LiCd2GaS4 [No. 82] by DFT (r2SCAN) -> calculated band gap 2.44 eV
Mg2ScAl [I4/mmm], on the lattice of Mg2ScZn by v2-sregTM -> calculated band gap 0.00 eV
Tb2O3 [P-3m1], +1% biaxial strain in the (0001) plane by DFT (r2SCAN) -> calculated band gap 0.72 eV [lab value: unstrained Tb2O3 (Ia-3): band gap 3.8 eV (optical edge)]
Sn2Pb2SSe3 [No. 156], under an applied pressure of 3 GPa by hybrid DFT (HSE06) -> calculated band gap 0.93 eV
Pr2Fe2O3Se2 [No. 139] by PBEsol+SOC -> calculated band gap 0.00 eV
NpGa3 [P4/mmm], +2.25% uniaxial strain along [110] by hybrid DFT (HSE06) (remark: not the ground state) -> calculated band gap 0.00 eV
Mg3Al2SiO8 [Cm] by DD-PBE0 -> calculated band gap 6.68 eV
Bi4Se7S [No. 8], uniaxial ε_[010] = -2.4%, ε⊥ = 0 by HSE06+D3(BJ) -> calculated band gap 1.24 eV
CdPd2Zn [Fm-3m] by DFT (LDA) -> calculated band gap 0.00 eV
MgNi5Sn [No. 123], with the lattice vectors of MgPd5Sn by PBEsol+SOC -> calculated band gap 0.00 eV
GaTaO4 (gallium orthotantalate) [No. 1] by hybrid DFT (HSE06) -> calculated band gap 4.63 eV [lab value: GaTaO4 (P2/c): band gap 4.61 eV (powder, diffuse reflectance)]
Ti2SnPtS8 [No. 156], (0001) plane strained biaxially by -0.8% by hybrid DFT (HSE06) -> calculated band gap 0.96 eV
corundum-type diindium trisulfide, [11-20]–[1-100] shear strain: +5.4% by DD-RSH-CAM -> calculated band gap 1.43 eV [lab value: unstrained In2S3 (β, I41/amd): band gap 2.0 eV (direct)]
rock-salt zinc monosulfide [No. 225] by hybrid DFT (HSE06) -> calculated band gap 0.71 eV [lab value: ZnS (zinc blende, F-43m): band gap 3.68 eV (direct, bulk)]
AlNbO4 (aluminum orthoniobate) [No. 63] by DD-RSH-CAM -> calculated band gap 6.69 eV
InGa2BSb4 [P-4m2] by LAK (remark: doubtful: so small a gap may close between the k-points) -> calculated band gap 0.07 eV